Calculated properties

- Cs5AuO2Te (P4/mmm), -0.75% uniaxial strain along [001]: LDA theoretical smallest direct gap 1.055 eV
- Sc2Ni9Ga (P4/mmm), ε_biax = +2.4% in the (001) plane: LDA density of states within about 0.4 eV of the Fermi level 1.044 states/eV per atom, largest spin moment on one atom 0.000 μB, energy relative to the unstrained cell 6.815 meV/atom, mean in-plane stress, positive in tension 3.862 GPa
- AgBi2F8 (C2/m): PET-MAD-S 1.6 (machine-learned potential) volume 13.5 Å³ per atom
- Ti2CN (C2/m), +3% axial strain in the [100] direction: r2SCAN lattice constant a 10.35 Å, lattice constant b 3.011 Å, lattice constant c 5.227 Å, density 5.049 g/cm³, mean distance to the nearest neighbour 2.142 Å, shortest distance from C to its first shell of neighbours 2.142 Å
- BeHgGe2P4 (Aem2): r2SCAN volume 19.9 Å³ per atom
- Sn4Zn2S3Se3 (C2/m), under an applied pressure of 6 GPa: r2SCAN lattice constant a 20.49 Å, lattice constant b 3.897 Å, lattice constant c 6.763 Å, density 6.116 g/cm³, mean distance to the nearest neighbour 2.703 Å
- Ga2TeSe (P-6m2): HSE06+D3 theoretical smallest direct gap 1.022 eV; vs measured: GaTe0.5Se0.5 (alloy, monoclinic, C2/m): band gap = 1.8 eV (nanostructure, photoluminescence)
- InSbTe2 (P4/mmm): HSE06 theoretical band gap 0.00 eV
- ZrTiMo2S8 (P-6m2): GFN1-xTB (tight binding) (remark: doubtful: it relaxed to a cell whose proportions differ from the given one's by over 8%) volume 18.4 Å³ per atom
- CO2 (Pbcn): HSE06+D3 theoretical band gap 8.33 eV
- Mn2FeNi2CoAl2 (P-4m2): r2SCAN (remark: doubtful: the run may have ended in a false, metastable or unconverged electronic or spin state) elastic constant C11 164.6 GPa, elastic constant C12 -68.22 GPa, elastic constant C13 12.61 GPa, elastic constant C33 -69.90 GPa
- Mg2Hg2ZnTe5 (I-4m2): MACE-MPA-0 (machine-learned potential) lowest optical phonon at the zone centre (negative if imaginary) 23.98 cm⁻¹
- Mg2Cu2BiSb (P-4m2): SevenNet-0 (machine-learned potential) formation energy -0.20 eV per atom
- CrFe5Al4 (P4/mmm): PBEsol density of states within about 0.2 eV of the Fermi level 1.014 states/eV per atom, spin polarisation near the Fermi level -53.10 %, largest spin moment on one atom 0.691 μB, magnetocrystalline anisotropy (positive for an easy axis) -0.003 meV/atom, magnetocrystalline anisotropy per volume (positive for an easy axis) -0.048 MJ/m³, orbital moment of the most magnetic element 0.021 μB
- Ta2MoWSi2C6 (Cm), ε_biax = +1.2% in the (001) plane: HSE06 volume 12.4 Å³ per atom
- SrCaPb (Pnma), +1.2% shear strain between [010] and [001]: r2SCANh theoretical band gap 0.93 eV